Computed values

Cs2AuInBr6 [#139], with the lattice vectors of Cs2AgInBr6 by DFT-PBE → frequency of the lowest Γ-point optical mode (negative values denote imaginary frequencies) 11.04 1/cm
Au5Sn [#155] by DFT (LDA) → average volume per atom 17.6 Å^3/atom [experiment: volume = 17.88 Å³/atom (diffraction)]
ordered K0.5Li0.5TaO3 [#146], +0.75% (0001) biaxial strain by DFT-PBEsol → mean clamped-ion dielectric constant 5.047, directionally averaged long-wavelength refractive index 2.247, Δn (n_e − n_o) -0.049
cubic CsPbBr3, +1.5% (001) biaxial strain by AM05 → average volume per atom 43.3 Å^3/atom [experiment: unstrained CsPbBr3 (Pm-3m): volume = 40.45 Å³/atom (diffraction)]
Sb4Ga2Se6Te3, sheet, biaxial in-plane strain ε = +4% by PBE+D3 (remark: doubtful) → EA 4.34 eV
CuIn2Al3O8 [#8] by DFT-PBE → largest local magnetic moment (spin contribution) 0.086 μ_B
Ca2AsH [#123] by DFT-PBEsol → frequency of the lowest Γ-point optical mode (negative values denote imaginary frequencies) 50.62 1/cm
Ge2Sn [P3m1] by DFT-PBE → density 5.219 g cm⁻³, mean NN distance 2.591 Å, a-axis lattice constant 4.292 Å, c-axis lattice parameter 10.53 Å, average of the 4 shortest interatomic distances from the Sn site 2.661 Å
IrPt2NiSi4 [Pm], +3% biaxial strain in the (100) plane by DFT (r2SCAN) → D(E) averaged from about 0.2 eV below to about 0.2 eV above E_F 0.260 states/eV per atom
Nb4CN3 [Cmm2] by DFT (LDA) → a-axis lattice constant 5.663 Å, cell length b 5.883 Å, c-axis lattice parameter 5.092 Å, density 8.332 g cm⁻³, mean NN distance 2.204 Å
Au2Sn [#194] by PET-OMAD-S (machine-learned potential) → average volume per atom 19.6 Å^3/atom
ordered Cd0.5Hg0.5Te [#115], +2% uniaxial deformation along [100], cell otherwise fixed by hybrid DFT (HSE06) → theoretical direct band gap 0.466 eV
LiBaAs [#187], ε_biax = +2.4% in the (0001) plane, all other strains zero by DFT (r2SCAN) → total energy per atom referenced to zero strain 8.220 meV/atom, mean in-plane stress σ_∥ (positive = tensile) 2.100 GPa
CoNi3Si8 [#12], uniaxially strained by +2% along [010] by DFT (LDA) → largest Si–ligand distance in the first coordination shell 2.680 Å, mean transverse normal strain -0.560 %
GaAl2PAs2 [#156], pressurized to 1 GPa by DFT-PBEsol → static ε_r 12.2
2H-SnS2 [#164], -3.6% (0001) biaxial strain by hybrid DFT (HSE06) → theoretical E_g 2.12 eV [experiment: unstrained SnS2 (hexagonal, P-3m1): band gap = 2.22 eV (300 K)]